DFT results

Q: What does LDA give for MoSTe (space group R3m, #160) (+3% biaxial strain in the (0001) plane) (remark: without LO-TO splitting)?
A: The highest zone-center phonon frequency is 394 cm-1.

Q: What does PBE give for LiBiO3 (space group R-3) (remark: doubtful)?
A: The static dielectric constant is 15.

Task: estimate the PET-MAD-S 1.6 (machine-learned potential) result for the Ru-Rh compound Ru₃Rh (space group Pm3̄m, #221).
Answer: volume 14 Å³/atom

Q: What does MACE-MPA-0 (machine-learned potential) give for the tin germanide SnGe₄ (space group R3m, #160) (+1.2% biaxial strain in the (010) plane)?
A: The volume is 26 Å³/atom.

Q: What does GFN1-xTB (tight binding) give for the tungsten molybdenum sulfide W₃MoS₈ (space group Imm2, #44)?
A: The computed band gap is 1.4 eV.
As measured, Mo0.25W0.75S2 (alloy, P63/mmc) has a band gap of 2.27 eV (1 layer, 300 K, scanning tunnelling spectroscopy).

Q: What does PBEsol give for monoclinic NaOH (+1.5% uniaxial strain along [010])?
A: The volume is 11 Å³/atom.
As measured, unstrained NaOH (P21/m) has a volume of 10.98 Å³/atom (diffraction).

Task: estimate the PBE result for the niobium antimonide Nb₃Sb (space group Pm3̄n, #223) (remark: doubtful).
Answer: density of states within about 0.2 eV of the Fermi level 0.489 states/eV per atom

Q: What does LDA give for the scandium nitride ScN (space group Fm3̄m, #225) (on the lattice of InN)?
A: The bulk modulus is 130 GPa.
Measurements on ScN (Fm-3m) find a bulk modulus of 221 GPa (powder, synchrotron XRD in a diamond anvil cell to 53.9 GPa).

Q: What does HSE06 give for a sheet of iridium ruthenium chloride IrRuCl₆ (-1% uniaxial strain along a shortest lattice vector)?
A: The net magnetic moment is 0.1 μB/atom.

Q: What does PET-OMAD-S (machine-learned potential) give for Hf₂Ti₂C₃N (space group R3̄m, #166)?
A: The lowest optical phonon at the zone centre (negative if imaginary) is 96.67 cm⁻¹.

Task: estimate the PBE result for Ga₃SbPAs (space group P3m1, #156).
Answer: bulk modulus 57 GPa

Q: What does PBE give for phenacite-type Ge₃N₄ (+3% uniaxial strain along [0001])?
A: The volume is 13 Å³/atom.